DFT results

Crystal & Symmetry & System & Functional & Remark & Result & measured \\
\hline
WMo$_4$As$_2$Se$_8$ & Imm2 & - & r2SCAN, of the electrons alone, at long wavelengths & - & refractive index 3.494; birefringence 1.443 & - \\
lead iodide (PbI$_2$) & Pnnm & - & r2SCAN+rVV10 & - & binding energy of the indirect exciton with the ions' screening 0.0312 eV; binding energy of the lowest exciton with the ions' screening 0.0312 eV; radius of the lowest exciton with the ions' screening 15.5 Å; phonon energy under which nine tenths of the ions' screening lies 16 meV; share by which the ions weaken the lowest exciton's binding 64 % & - \\
ThCr2B6 & Immm & - & PBEsol, at 300 K with vibrations & - & volume at 300 K with vibrations by PBEsol 9.38 Å³ per atom & volume = 9.67 Å³/atom (diffraction) \\
Ni3Si7P10 & Cm & - & DFT (r2SCAN) & - & formation energy -0.29 eV per atom & - \\
ZrPI & Pmmn & - & hybrid DFT (HSE06) & - & theoretical band gap 0.52 eV & - \\
NbHSe$_2$ & R3m & - & r2SCAN+rVV10 & - & formation energy -0.88 eV per atom & - \\
Sn & Fm-3m & no spin & DFT (r2SCAN) & - & density 7.21 g/cm³; cohesive energy 3.01 eV/atom; states at Fermi level 0.511 per eV per atom & Sn (phase not stated): density = 7.3 g/cm³ (293 K, higher of two allotrope values), cohesive energy = 301 kJ/mol, or 3.12 eV per atom (atomization enthalpy at 0 K) \\
magnesium chlorite (Mg(ClO$_2$)$_2$) & C2/c & - & derived from perturbation theory for the dielectric response (r2SCAN) & - & birefringence within the layers 0.277 & - \\
TiNbSbO$_6$ & C2 & - & hybrid DFT (HSE06) & - & theoretical least direct gap 3.33 eV & - \\
CsHBr2 & Immm & - & r2SCAN+rVV10 & - & formation energy -1.17 eV per atom & - \\
ScIr2B2 & P31 & - & DFT (r2SCAN) & - & spin polarisation of the current, negative for the minority spin 0.0 %; lowest plasma frequency of any direction 1.73 eV; highest plasma frequency of any direction 2.10 eV; resistivity times mean free path 27.6 10⁻¹⁶ Ω m²; resistivity times mean free path, along the best axis 22.5 10⁻¹⁶ Ω m²; resistivity times mean free path, along the worst axis 31.2 10⁻¹⁶ Ω m² & - \\
Li2PbBi & Fm-3m & - & r2SCAN+rVV10 & - & volume 22.6 Å³ per atom & - \\
FePSe & P2$_1$2$_1$2 & - & DFT (r2SCAN) & - & density 6.31 g/cm³; energy above competing phases 62 meV/atom; cohesive energy 3.85 eV/atom & FePSe (arsenopyrite type, P21/c): density = 6.2 g/cm³ (298 K, X-ray density) \\
TlSnF$_3$ & Amm2 & - & r2SCAN+rVV10 & - & magnetic moment 0.00 μB per atom & - \\
LaZnSn & P-6m2 & - & DFT (r2SCAN) & - & phonon-limited resistivity at 300 K along the best direction in r2SCAN 106.12 μΩ cm; ratio of the highest to the lowest resistivity by direction in r2SCAN 1.23; phonon-limited resistivity at 77 K by Ziman's formula in r2SCAN 23.73 μΩ cm; rise of the phonon-limited resistivity with temperature at 300 K in r2SCAN 0.344 % per K; Drude lifetime of the electrons at 300 K in r2SCAN 9.1 fs; plasma energy in r2SCAN 2.18 eV & - \\
litharge (lead(II) oxide) & - & - & r2SCAN+rVV10 & - & density 9.34 g/cm³; energy above competing phases -197 meV/atom; cohesive energy 4.25 eV/atom & density = 9.3 g/cm³ (litharge (tetragonal)), cohesive energy = 3.4214 eV per atom (red, 0 K) \\
IrBe2Si & Pmmn & - & DFT (r2SCAN) & - & volume 11.1 Å³ per atom & - \\
V2Ni & I4/mcm & - & r2SCAN, for the best-conducting or the mean polarisation & above a zero of ε1 at 0.41 eV that is too damped to count & energy of the lowest plasmon for the best-conducting or the mean polarisation 10.54 eV & - \\
Eu3ErGa2 & Pmc21 & - & DFT (r2SCAN) & 4f moments left out; the magnetic order is undecided & magnetic moment 1.15 μB per atom & - \\
K$_2$NaCu$_3$As$_2$ & R3m & gap: HSE06, wavelength: 589, thickness: 500 & an independent-particle absorption spectrum (r2SCAN, shifted to HSE06's gap) & - & theoretical height of the onset of absorption above the band gap 0.07 eV; refractive index at 589 nm 3.55; birefringence at 589 nm 0.832 & - \\
LiBeP & P4/nmm & - & r2SCAN+rVV10 & - & formation energy -0.66 eV per atom & - \\
K$_2$TaNbO$_6$ & Pm & - & DFT (r2SCAN) & - & volume 12.8 Å³ per atom & - \\
LiAlC & P63mc & - & DFT (r2SCAN) & - & density 2.59 g/cm³; energy above competing phases 170 meV/atom; cohesive energy 4.32 eV/atom & - \\
Ba$_2$OTe & P4/nmm & gap: HSE06, wavelength: 589, thickness: 500 & HSE06 (with r2SCAN's spin-orbit coupling added) & - & theoretical band gap with spin-orbit coupling 2.42 eV; theoretical excess of the least direct gap over the band gap with spin-orbit coupling 0.00 eV & optical gap = 3.0 eV (approximate value) \\
MgZn2O3 & P-3m1 & temperature: 300, carriers: electrons, doping: 19 & r2SCAN's bands with HSE06's correction to the gap (without spin-orbit coupling) & - & theoretical band gap of the bands used 3.74 eV & - \\
NbP$_3$ & Pnma & - & DFT (r2SCAN) & - & volume 17.7 Å³ per atom & - \\
lithium tetrahydroberyllate (Li$_2$BeH$_4$) & Pc & start: r²SCAN & G₀W₀@r2SCAN & - & least direct gap by G0W0 from r2SCAN 7.34 eV; excess of the least direct gap over the band gap by G0W0 from r2SCAN 0.04 eV & - \\
LaMg2Si2 & P4/mmm & - & DFT (r2SCAN) & - & phonon-limited resistivity at 300 K along the best direction in r2SCAN 17.42 μΩ cm; ratio of the highest to the lowest resistivity by direction in r2SCAN 2.05; phonon-limited resistivity at 77 K by Ziman's formula in r2SCAN 2.69 μΩ cm; rise of the phonon-limited resistivity with temperature at 300 K 0.38 % per K; Drude lifetime of the electrons at 300 K in r2SCAN 15.6 fs; plasma energy in r2SCAN 3.86 eV & - \\
Zr2PN & P63/mmc & - & PET-OMAD, Reuss's bound at 300 K (on a structure that the potential relaxed and DFT didn't) & - & Reuss bulk modulus at 300 K by a learned potential 166 GPa & - \\
silver aluminum selenide (AgAlSe$_2$) & P-4m2 & - & DD-RSH-CAM with spin-orbit coupling & - & theoretical band gap 2.26 eV & AgAlSe2 (chalcopyrite, I-42d): band gap = 2.55 eV \\
CaAgSb & P6$_3$mc & - & hybrid DFT (HSE06) & - & theoretical least direct gap 1.14 eV & - \\
Cd$_5$(BO$_3$)$_3$Cl & Cm & - & hybrid DFT (HSE06) & - & theoretical band gap 3.52 eV & - \\